compound	symmetry	system	method	computed bandgap energy [eV]	measured
WMoTe4	-	sheet, +6% uniaxial strain along a shortest lattice vector, other dimensions held	HSE03	1.08	-
ScCu2InO4	P-3m1	-	GW (G₀W₀@PBE)	1.59	-
ordered GeSe0.75Te0.25	Pm	-2% (001) biaxial strain	PBE0@PBE	1.04	-
ordered CuIn0.5Ga0.5O2	P-3m1	-2.4% (0001) biaxial strain	PBE0	2.50	-
ordered ZrGe0.5Si0.5O4	R3m	3 GPa	HSE06@PBE	6.32	-
Li7Ag2N3	R-3m	+5.4% shear strain between [1-100] and [0001]	GW (G₀W₀@PBE)	0.88	-
Cs2Tl2I3Cl3	R3m	-0.5% biaxial strain in the (0001) plane	HSE06@PBE	1.03	-
CeNi2Si2	I4/mmm	-	GGA-PBEsol	0.00	band gap = 0 eV (a metal, no gap)
ordered Al0.5Ga0.5N	P3m1	(11-20) biaxial strain, ε∥ = -3%, ε⊥ = 0	DFT-LDA	3.34	-
CdNi2Cl6	-	sheet, on the lattice of MnNi2Cl6	GGA-PBEsol	1.13	-
ordered BaZr0.5Ti0.5O3	Pmm2	-	HSE	3.89	BaZr0.5Ti0.5O3 (alloy, Pm-3m): band gap = 3.3 eV (diffuse reflectance)
SbNbN2Cl2	R3m	-	PBE+D3(BJ)	0.00	-
FePdAgIn	F-43m	-	AM05	0.00	-
CoCu2Al6	P-3m1	-	GGA-PBEsol	0.00	-
In2O3	R-3c	at 15 GPa	WC	1.59	In2O3 (corundum (α), R-3c) at ambient pressure: optical gap = 3.7 eV
HfPt2Te6	C2/m	-	GGA-PBE	0.00	-
NbAs	I41md	+3.6% axial strain along [001] at fixed cross-section	TPSS	0.00	unstrained NbAs (I41md): band gap = 0 eV (metallic, no gap)
Mo3ReS8	-	nanosheet	GGA-PBE	0.00	-
TiSO5	Pnma	-	r2SCAN+rVV10	2.53	-
ordered HfMo0.5W0.5Si4	C222	-	TPSS	0.00	-
KLi2AuO2	I4mm	-	GGA-PBE	2.70	-
FePI	Pmn21	in the FeAsI lattice	HSE	1.17	-
LuRu5	P6/mmm	-	r²SCAN	0.00	-
ordered Ba0.5Sr0.5TiO3	Amm2	-1.5% strain applied along the [001] axis	GGA-PBE	1.80	Ba0.5Sr0.5TiO3 (alloy, Pm-3m): optical gap = 3.05 eV (film, spin-coated at 5500 rpm on Si(100), annealed 850 C, reflectance Tauc plot)
MgCdZn2O4	Pm	+2% uniaxial strain along [001]	HSE06@PBE	2.37	-
ZrSeTe	-	nanosheet	GGA-PBEsol	0.00	-
Ge2Si	P3m1	+2% axial strain along [11-20] at fixed cross-section	GGA-PBEsol	0.00	-
SbAsP2	P1	under +2.25% shear between [010] and [100]	DFT-LDA	0.00	-
α-KHF2	I4/mcm	+1.5% uniaxial strain along [100], other dimensions held	GGA-PBEsol	6.76	-
TiMoN2	P3m1	-3% (10-10) biaxial strain	SCAN	0.00	-
L12 Ni3Fe	Pm-3m	-3% (001) biaxial strain	r²SCAN	0.00	-
ordered Mg0.875Zn0.125O	P2/m	-3% (010) biaxial strain	PW91	3.95	-